DFT results

orthorhombic zirconium niobium silicide ZrNbSi [Pnma, no. 62] by isotropic Eliashberg theory in r2SCAN -> r2SCAN superconducting transition temperature from isotropic Eliashberg theory including any spin-orbit correction 0.0 K
monoclinic barium magnesium oxide BaMg2O3 [C2/m, no. 12] by r²SCAN -> B0 84 GPa
KTaF6 [P42/mcm] by r²SCAN -> enthalpy of formation -3.51 eV/atom
tetragonal silver magnesium gallium sulfide AgMg2GaS4 [I-42m, no. 121], temperature: 600, carriers: holes, doping: 19 by r²SCAN -> hole mobility μh at 600 K along the second-highest-mobility axis (AMSET) 1 cm² V⁻¹ s⁻¹, polar optical phonon (POP) fraction of intrinsic hole scattering at 600 K 93 %, 1/τ_POP (holes, pure crystal, 600 K) 468.8 per ps, μp from AMSET at 600 K and 10¹⁹ holes/cm³ 1 cm² V⁻¹ s⁻¹, AMSET-predicted p-type electrical conductivity at a carrier density of 10¹⁹ cm⁻³ and T = 600 K 1 S/cm, doping-optimised p-type AMSET power factor along the most favourable axis at 600 K 5.3 μW/(cm K²)
CsMgScS3 [Cmcm], temperature: 300 by Boltzmann equation in the hybrid HSE06 -> average κL at room temperature (HSE06, BTE) 2.05 W/(m K), HSE06-BTE phonon thermal conductivity at room temperature, minimised over all directions 0.61 W/(m K), max-to-min anisotropy ratio of the phonon thermal conductivity at room temperature from HSE06 BTE calculations 5.06, phonon ⟨Γ/ω⟩ at room temperature (HSE06, BTE) 2.84 %, coherence fraction κC/κL at room temperature (HSE06, BTE) 7.84 %
orthorhombic ordered Sc0.5Ga0.5N [Pmc2_1, no. 26], gap: HSE06, wavelength: 589, thickness: 500 by r²SCAN -> calculated Kane energy at the minimum direct band gap 1.69 eV
spinel In2ZnO4 [Fd-3m, no. 227] by r2SCANh -> calculated electronic band gap 2.81 eV
hexagonal ZrAsH [P-6m2, no. 187] by r²SCAN -> magnetic moment 0.00 μB/atom
ferberite (FeWO4) [P2/c], start: r²SCAN+U by DFT (r2SCAN+U) -> band gap of the r2SCAN+U starting point for G0W0 1.49 eV
monoclinic Nd2Si2O7 [C2/m, no. 12] by Boltzmann equation in the hybrid HSE06 -> coherence fraction κC/κL at room temperature (HSE06, BTE) 4.58 %, lattice thermal conductivity anisotropy κ_max/κ_min at room temperature (HSE06) 2.01, smallest eigenvalue of the HSE06 κl tensor at room temperature 4.04 W/(m K), average frequency-normalised phonon broadening at room temperature at the HSE06 level 2.2 %, average κL at room temperature (HSE06, BTE) 5.98 W/(m K) [measured: Nd2Si2O7 (P41): thermal conductivity 1.2 W/(m K) (polycrystal, 295 K, steady-state thermoreflectance)]
Er3AsS2 [P-3m1] by Meep, on r2SCAN -> 248 nm extinction ratio as a wire-grid polarizer 29.7 dB, 248 nm transmittance as a wire-grid polarizer 46 %
orthorhombic holmium yttrium oxide HoY7O12 [I2_12_12_1, no. 24] by HSE06 (remark: 4f levels left out) -> calculated smallest direct gap 5.67 eV
orthorhombic lithium nitride LiN [Immm, no. 71] by r²SCAN -> shear modulus 50 GPa, modulus of elasticity in tension 120 GPa
trigonal Mn2Fe3Al4 intermetallic [P-3m1, no. 164] by r2SCAN+DMFT at 600 K with a fixed double counting -> relative change in resistivity for a tenfold reduction in the assumed scattering rate 5 %, paramagnetic PF (DMFT, 600 K) 0.0 μW/(cm K²), DMFT electronic thermal conductivity κe at 600 K 9.27 W/(m K)
monoclinic potassium titanium oxide K6Ti2O7 [P2_1/c, no. 14] by G0W0 from r2SCAN, with spin-orbit coupling where it matters, at 300 K -> G0W0 electron density-of-states effective mass 0.66 mₑ
hexagonal Sc3Mg2Pd3 intermetallic [P6_3/mcm, no. 193] by phonons alone in r2SCAN, at 300 K -> electronic mean free path ℓ at room temperature 2.7 nm, resistivity due to electron-phonon scattering at room temperature 72.24 micro-ohm cm